Calculated properties

We ran GGA-PBEsol on B2NP (space group Pmc21) (remark: without LO-TO splitting) and found that its highest zone-center phonon is 957 cm-1. We ran EAM (force field) on TiPt₆Pd (space group #123) (remark: without LO-TO splitting) and found that its highest zone-center phonon is 249 cm-1. We ran SevenNet-0 (machine-learned potential) on SrPbO₃ (space group #148) (remark: without LO-TO splitting) and found that its highest zone-center phonon is 508 cm-1. We ran GGA-PBEsol on ZnTe (-1% biaxial strain in the (001) plane) (remark: without LO-TO splitting) and found that its highest zone-center phonon is 185 cm-1. In experiments on unstrained ZnTe (F-43m), the highest zone-centre phonon is 176.8 cm⁻¹ (inelastic neutron scattering at room temperature).